DFT results

[BEEF-vdW] SrSnO2 in Pmmn: ΔEf = -2.12 eV per atom
[DFT-HSE06] CdPb2SeTe2 in Imm2: V/N = 30.6 Å³ per atom
[DFT-PBEsol] SSe4Zn5 in I-4m2 (remark: without LO-TO splitting): highest phonon wavenumber at q = 0 (without LO–TO splitting) = 299 1/cm
[DFT-PBEsol] C6MoSi4Zr in Pmm2: average DOS within approximately ±0.4 eV of the Fermi level = 0.193 states/eV per atom, VRH shear modulus G = 39.80 GPa, modulus of elasticity (Hill average) = 112.2 GPa, Poisson's ratio from the Hill-averaged bulk and shear moduli = 0.410, longitudinal wave speed cL in a polycrystal = 7.666 km s⁻¹, polycrystalline transverse sound velocity = 2.995 km s⁻¹
[PET-MAD-S 1.6 (machine-learned potential)] zircon-type O4ScV in I41/amd: V/N = 11.8 Å³ per atom [lab value: volume 11.79 Å³/atom (296 K, diffraction)]
[PBEsol+U] Cd3Mg2SeTe4 in I-4m2: directionally averaged hole effective mass (harmonic mean) = 0.245 m₀
[DFT-r2SCAN] Pb4SSeTe2 in R3m (remark: without LO-TO splitting): highest phonon wavenumber at q = 0 (without LO–TO splitting) = 190 1/cm
[DFT-HSE06] In7AlSb8 in F-43m: calculated minimum vertical band gap = 0.544 eV
[vdW-DF-cx] BiLaO6Pt in P312: ΔEf = -1.64 eV per atom
[DFT-r2SCAN] Bi3Ga5PSb in Imm2: ΔEf = -0.10 eV per atom
[N12] BeO2 in Pa-3: low-frequency dielectric constant = 13.2
[DFT-PBEsol] Ba2CaPbTe4 in P2/m (remark: without LO-TO splitting): highest phonon wavenumber at q = 0 (without LO–TO splitting) = 166 1/cm
[DFT-r2SCAN] Mo3W in Pm-3n, on the lattice of Ta3W: e-ph coupling constant = 0.354, electronic mean free path ℓ at room temperature = 6.625 nm
[B3PW91] chalcopyrite As2MgSi, -3% biaxial strain in the (001) plane: calculated minimum vertical band gap = 2.586 eV, strain energy = 11.20 meV atom⁻¹, direction-averaged in-plane stress σip (positive for tension) = -2.601 GPa [lab value: unstrained As2MgSi (I-42d): optical gap 1.83 eV (at an unstated temperature)]
[DFT-r2SCAN] Mg2S3SeSn2 in Pmm2: V/N = 28.8 Å³ per atom
[r2SCAN+D3(BJ)] B2C8HgN8 in P-3m1, +3% biaxial strain in the (0001) plane, other dimensions held (remark: without LO-TO splitting): highest phonon wavenumber at q = 0 (without LO–TO splitting) = 2327 1/cm
[DFT-HSE06] LiPd3Pt2 in P4/mmm: V/N = 14.4 Å³ per atom
[PBE0] MoSe8W3 in P-6m2, +2.4% biaxial strain in the (0001) plane: calculated band gap Eg = 1.71 eV
[DFT-PBEsol] Cs2AgTaSe4 in Fddd, +2% uniaxial strain along [010]: V/N = 34.5 Å³ per atom
[r2SCAN+rVV10] NbAl2Mn3 in P4/mmm: average DOS within approximately ±0.2 eV of the Fermi level = 0.563 states/eV per atom, spin polarisation near the Fermi level = -14.55 %, maximum local spin moment = 3.552 μ_B
[DFT-PBEsol] CN5Nb6 in P-6m2: electron-phonon resistivity at 300 K = 23.0 μΩ·cm
[DFT-r2SCAN] hexagonal SZn, +2.25% shear strain between [0001] and [1-100]: low-frequency dielectric constant = 8.4 [lab value: unstrained SZn (phase not stated): static permittivity 8.37 (298 K, at 10 kHz)]
[DFT-HSE06] Ga2N5Sc3 in C2/m: calculated band gap Eg = 1.93 eV
[DFT-r2SCAN] InN6Y5 in P2/m, +1.6% biaxial strain in the (010) plane: calculated band gap Eg = 1.02 eV